Computed values

Formula  Symmetry  System  measured  Functional  Remark  Result
V7MnFe16Ga4Al4  I4/mmm  -  -  DFT-r2SCAN  -  net magnetic moment μ 0.06 μB per atom
ZrWO5  P-1  -  -  r²SCANh  without LO-TO splitting  maximum zone-center phonon frequency (no LO-TO splitting) 966 cm-1
Be₂C₃Si₂  I4̄m2  temperature: 300, grain: 20, mass of: Be, mass: 14.0  -  Boltzmann equation in r²SCAN+rVV10, with Be's mass set to 14  -  r2SCAN Boltzmann-transport lattice thermal conductivity κ_lat at 300 K, averaged over x, y and z, with the mass of one element artificially changed 64.13 W m-1 K-1; lattice thermal conductivity along the most conductive direction at 300 K (BTE, r2SCAN, atomic mass of one element changed) 70.99 W m-1 K-1; lattice thermal conductivity along the least conductive direction at 300 K (BTE, r2SCAN, one element's atomic mass modified) 50.41 W m-1 K-1; r2SCAN-BTE phonon thermal conductivity anisotropy factor (highest/lowest direction) at 300 K after changing the atomic mass of one element 1.41; isotopically pure average lattice thermal conductivity at 300 K (r2SCAN, BTE, one element's mass changed) 65.24 W m-1 K-1; average phonon linewidth-to-frequency ratio at 300 K from the r2SCAN Boltzmann transport equation with the mass of one element modified 0.75 %
KGaV₂O₇ (potassium gallium vanadium oxide)  P2₁/c  -  -  r²SCAN+U  -  E_form -2.34 eV atom⁻¹
A15 Nb₃Os  -  -  -  linear response in r²SCAN  -  r2SCAN electron-phonon coupling strength 0.51
alpha-ZrNI  Pmmn  -  -  rev-vdW-DF2  -  net magnetic moment μ 0.00 μB per atom
Mg₂ZnN₂ (magnesium zinc nitride)  I4/mmm  gap: HSE06, wavelength: 193, period: 100, width: 30, height: 150  -  Meep, on PBEsol with the gap of HSE06  -  193 nm extinction ratio as a wire-grid polarizer 46.7 dB; optical transmission through the wire-grid polarizer (WGP) at 193 nm 27 %
Zr-Ti compound Zr₅Ti₄  P6/mmm  -  -  DFT-r2SCAN  -  ρ 5.73 g/cm³; energy relative to competing phases 50 meV/atom; E_coh 5.19 eV atom⁻¹; N(EF) 0.83 per eV per atom
CsIn₂Sb₂ (cesium indium antimonide)  I4/mmm  (105) face  -  r²SCAN+rVV10  -  γ_surf 0.34 J/m2
AgCuIn₂S₄ (silver copper indium sulfide)  I4̄  -  -  DFT-r2SCAN  -  atomic volume 22.8 Å³/atom
LiMg6Ga2AlTe9  C222  -  -  r²SCAN+rVV10  -  E_form -0.79 eV atom⁻¹
MgO₂ (magnesium oxide)  Pbca  temperature: 300  -  DFT-r2SCAN  -  phonon thermal conductivity along the c axis at 300 K from r2SCAN Boltzmann transport calculations 31.81 W m-1 K-1
GePb₂SnTe₄  Cm  (113̄) face  -  DFT-r2SCAN  -  γ_surf 0.22 J/m2
V₂O₅ (vanadium oxide)  I4/mmm  -  V2O5 (Pmmn): smallest direct gap = 2.3 eV (powder, diffuse reflectance)  DFT-HSE06  -  computed min. direct gap 1.32 eV
Mo  Im3̄m  -  -  DFT-r2SCAN  -  resistivity of a square wire of width 8 nm at 300 K 14.1 μΩ·cm; τ_Drude (300 K, r2SCAN, SOC-corrected where applicable) 11.9 fs; phonon-limited resistivity at 77 K from the Ziman formula (r2SCAN, including any spin-orbit correction) 0.59 μΩ·cm; ωp (r2SCAN + SOC correction, if any) 8.67 eV; temperature coefficient of the phonon-limited resistivity at 300 K (r2SCAN, with any spin-orbit correction) 0.381 % per K; resistivity along the most resistive direction divided by that along the least resistive (r²SCAN, any spin-orbit correction included) 1.00
Cs₃F₁₀KNa₂O₂Y₂  Immm  -  -  BSE on r²SCAN  -  linear dichroism in O K-edge XAS 17.44 Mb; energy of the first O K-edge peak below the conduction band minimum (BSE) 5.6 eV